Calculations on the hafnium titanium nitride HfTiN₂ (P6̄m2) (-3% equibiaxial strain in (101̄0)) with CHGNet 0.3.0 (machine-learned potential) yield a mean atomic volume of 10.7 Å^3/atom.
Calculations on the Ta-Os-Fe-Ir compound Ta₄OsFe₂Ir (R3̄m) (-3.6% uniaxial deformation along [0001]) with PW91 yield a DOS within ~0.2 eV of EF of 0.797 states/eV per atom, a spin polarisation near the Fermi level of 25.60 % and a maximum local spin moment of 1.813 μ_B.
Calculations on β-FeSe (P4/nmm) with LDA (remark: doubtful) yield a DOS within ~0.2 eV of EF of 0.700 states/eV per atom, a Fermi-surface average of vF of 2.688 10⁵ m/s and a νH of 0.280.
With PBE, we obtain for antiperovskite Sc₃AlC (in the Sc₃GaC lattice) a Hill shear modulus of 87.26 GPa, a Young's modulus (Voigt–Reuss–Hill average) of 206.4 GPa, a second-order elastic constant C11 of 235.4 GPa, a second-order elastic constant C12 of 45.07 GPa, a second-order elastic constant C44 of 82.34 GPa and a νH of 0.183.
With rev-vdW-DF2, we obtain for the lead oxide PbO (Pmn2₁) (remark: doubtful) an electron band mass of 0.28 m_0.
Calculations on B19 TiPt (Pmma) with WC (remark: doubtful: it includes the strain energy of another functional's geometry) yield an E − E(CsCl-type) of -159.9 meV per atom.
Calculations on the zinc iron nickel oxide ZnFeNiO₄ (Imma) (+1% (100) biaxial strain, out-of-plane dimension fixed) with PBE yield a total magnetic moment per atom of 0.00 Bohr magnetons per atom.
Calculations on AlBNSb (Pmm2) (at p = 4.5 GPa) with PBE+D3(BJ) yield a mean atomic volume of 14.4 Å^3/atom.
With PBE, we obtain for K8LiAlP4 (C2/m) (+0.5% biaxial strain in the (010) plane) a longest P–neighbour distance in the first coordination sphere of 2.352 Å and a relative change in the (010) interplanar spacing of -0.273 %.
With GFN1-xTB (tight binding), we obtain for HfZr3Se8 (P-3m1) (+0.8% biaxial strain in the (0001) plane) (remark: doubtful: it relaxed to a cell whose proportions differ from the given one's by over 8%; without LO-TO splitting) a highest-frequency Γ mode without LO–TO splitting of 213 cm-1.
Calculations on the W-Ga-Al compound W₆GaAl (Pm3̄) with MACE-MPA-0 (machine-learned potential) yield a formation energy per atom of -0.03 eV/atom.
Calculations on Zr4GeSb7 (Pm) with PBEsol yield a calculated electronic band gap of 0.00 eV.
With rigid-ion Morse (force field), we obtain for anatase TiO2 (I41/amd) (-2% uniaxial strain along [001]) a frequency of the lowest Γ-point optical mode (negative values denote imaginary frequencies) of 260.4 cm-1.
With RPBE, we obtain for PbLa3As3S (P-6m2) a calculated electronic band gap of 0.00 eV.
With GFN1-xTB (tight binding), we obtain for hexagonal BN (+3% equibiaxial strain in (0001)) (remark: doubtful) a harmonic mean of the directional hole effective masses of 1.320 m_0.
With LDA, we obtain for the Ru-Ga compound RuGa₃ (P4₂/mnm) an electron band mass of 0.66 m_0.
Calculations on zircon-type ScPO4 (I41/amd) (+1% biaxial strain in the (001) plane) with PBE yield a low-frequency dielectric constant of 12.4.
Calculations on the hafnium niobium titanium carbide Hf₂NbTi₃C₆ (C2/m) (-1.2% equibiaxial strain in (001)) with r²SCAN yield a mean atomic volume of 10.9 Å^3/atom.
Calculations on In₂B₃P₅ (Fmm2) (at p = 0.5 GPa) with LDA yield a DOS within ~0.2 eV of EF of 0.085 states/eV per atom.
With PBEsol, we obtain for Pb3ZrTi2O9 (P4/mmm) a mean atomic volume of 12.8 Å^3/atom.
With PBEsol, we obtain for AlBNAs (P3m1) a second-order elastic constant C33 of 342.2 GPa, a second-order elastic constant C44 of 68.24 GPa, a νH of 0.227, a speed of sound (longitudinal, polycrystalline) of 8.241 km/s, a polycrystalline transverse sound velocity of 4.899 km/s and a ΘD (elastic) of 698.5 K.
With LDA, we obtain for the titanium rhenium selenide TiReSe₄ (P6̄m2) (remark: doubtful: it includes the strain energy of another functional's geometry) a formation energy per atom of -0.60 eV/atom.
Calculations on NaBiTi2O6 (P4mm) with LDA (remark: doubtful: it includes the strain energy of another functional's geometry) yield a formation energy per atom of -2.72 eV/atom.
Calculations on YPbPS (P4/mmm) (-1.2% equibiaxial strain in (001)) with r²SCAN yield a mean atomic volume of 24.0 Å^3/atom.
Calculations on HfNbP2 (P-6m2) (+1.5% uniaxial strain along [1-100]) with MACE-MPA-0 (machine-learned potential) yield a mean atomic volume of 16.9 Å^3/atom.
With vdW-DF-C09, we obtain for B2 AgMg a mean atomic volume of 17.8 Å^3/atom. In experiments on it, the volume is 16.85 Å³/atom (diffraction).
Calculations on the indium aluminum antimonide InAlSb₂ (F4̄3m) with PET-MAD-S 1.6 (machine-learned potential) yield a mean atomic volume of 32.1 Å^3/atom.
Calculations on NiAs-type TiSb (P6₃/mmc) (+2% uniaxial deformation along [0001]) with LDA yield a DOS within ~0.2 eV of EF of 0.942 states/eV per atom, a Fermi-surface average of vF of 2.540 10⁵ m/s, an elastic strain energy of 2.158 meV per atom and a uniaxial normal stress (compression negative) of 1.333 GPa.
Calculations on Ga₄P₂AsSb (Cm) with MACE-MPA-0 (machine-learned potential) (remark: without LO-TO splitting) yield a highest-frequency Γ mode without LO–TO splitting of 334 cm-1.
With GW (G₀W₀@PBE), we obtain for Sc₂Ge₂Se₅ (P3̄m1) a calculated smallest direct gap of 1.087 eV.
Calculations on the indium sodium oxide InNaO (P4/mmm) (+1% equibiaxial strain in (001)) with rev-vdW-DF2 yield a mean atomic volume of 17.6 Å^3/atom.
With SevenNet-0 (machine-learned potential), we obtain for the Ga-Ni-Sn compound Ga₂Ni₂Sn (P4/mbm) a frequency of the lowest Γ-point optical mode (negative values denote imaginary frequencies) of 58.83 cm-1.